First-principles data

Within hybrid DFT (HSE06), Ag₂ZnSiSe₂S₂ [C2] is found to have a volume of 22.6 Å3/atom.
alpha-Zn2V2O7 [C2/c] was studied in DFT (r2SCAN), where its static dielectric constant equals 9.4. In experiments on Zn2V2O7 (C2/c), the static permittivity is 9.67 (polycrystal, microwave dielectric measurement).
chalcopyrite LiInSe2 [I-42d] was studied in phonons at Γ and the response to a field (r2SCAN+rVV10), where its ε_s (AMSET input) equals 8.2 and its effective polar optical phonon energy equals 28 meV.
Na₄CoO₃ [Cc] was studied in r2SCAN+U, where its highest magnetic moment on any atom equals 2.38 μB, its saturation magnetic polarisation J_s equals 0.00 T and its energy advantage of parallel spin alignment over the best alternative arrangement equals -3 meV per magnetic atom.
Ag2CdSiTe3Se [P1] (temperature: 300) was studied in r2SCAN+rVV10, where its r2SCAN BTE lattice thermal conductivity along c at 300 K equals 0.39 W m⁻¹ K⁻¹.
Within DFT (r2SCAN), ZrTe4 [P21/m] is found to have a formation energy from the elements of -0.67 eV per atom.
Within Boltzmann transport with scattering in proportion to the density of states (r2SCAN's bands fitted to HSE06's, with spin-orbit coupling), Bi₄SnTe₇ [P-3m1] (temperature: 600, bands: hse06) is found to have an undoped Seebeck coefficient at 600 K (scattering rate proportional to the DOS) of 52 μV/K.
Within DFT (r2SCAN), the (001) surface of Ti5Nb3 [P4/mmm] is found to have a surface energy of 1.61 J/m^2.
Y₅Sb₃ [P6₃/mcm] was studied in DFT (r2SCAN) (remark: the magnetic order is undecided), where its highest magnetic moment on any atom equals 0.26 μB, its saturation magnetic polarisation J_s equals 0.07 T, its abs((N_↑ − N_↓)/(N_↑ + N_↓)) at E_F equals 13 % and its energy advantage of parallel spin alignment over the best alternative arrangement equals 1 meV per magnetic atom.
Within Boltzmann equation in r2SCAN, Y2BeO4 [Pnma] is found to have a coherence fraction κ_C/(κ_P + κ_C) at 300 K from r2SCAN BTE calculations of 12.06 %, an anisotropy factor κ_lat(max)/κ_lat(min) at T = 300 K from the BTE with the r2SCAN meta-GGA of 1.72, a lattice thermal conductivity along the least conductive direction at 300 K (BTE, r2SCAN) of 3.36 W m⁻¹ K⁻¹, an average relative linewidth ⟨Γ/ω⟩ at 300 K from the r2SCAN phonon Boltzmann equation of 4.04 % and a r2SCAN BTE lattice thermal conductivity at 300 K, averaged over x, y and z of 4.33 W m⁻¹ K⁻¹.
a (100)-oriented Hf₃PtN surface [Pnma] was studied in DFT (r2SCAN), where its surface energy equals 2.18 J/m^2.
Within DFT (r2SCAN), Rh₂HfSi [Fm-3m] is found to have a formation energy from the elements of -0.84 eV per atom.